compound; space group; observed; theory; volume [Å³ per atom]
Li2TlSbF6; #146; -; rev-vdW-DF2; 17
SrCa2P2; P-3m1; -; r²SCAN+rVV10; 28
LiMnTe2; #58; -; r2SCAN; 24
RhSiAs; Pmn21; -; r²SCAN+rVV10; 16
TlNdSe2; #166; -; r²SCAN+rVV10; 30
Mn3Rh4Bi; #166; -; PBE; 15
LaPtSi2; Immm; -; r2SCAN; 20
Li8GeO6; #185; volume 9.37 Å³/atom (diffraction); r2SCAN; 9
CdF (cadmium monofluoride); #139; -; HSE06; 17
BaMg(CO3)2 (barium magnesium carbonate); #166; volume 12.21 Å³/atom (diffraction); HSE06; 12
SiB4CO6; #216; -; r2SCAN; 7
tetragonal BaNi2As2; I4/mmm; -; r2SCAN; 20
K4Os2TaNbO12; #141; -; r²SCAN+rVV10; 12
LuAgTe2; R-3m; -; r²SCAN+rVV10; 28
Co2Mn3O8; #160; Co2Mn3O8 (Pmn21): volume 10.16 Å³/atom (diffraction); r2SCAN; 10
POF3 (phosphorus oxyfluoride); #160; -; PBE; 21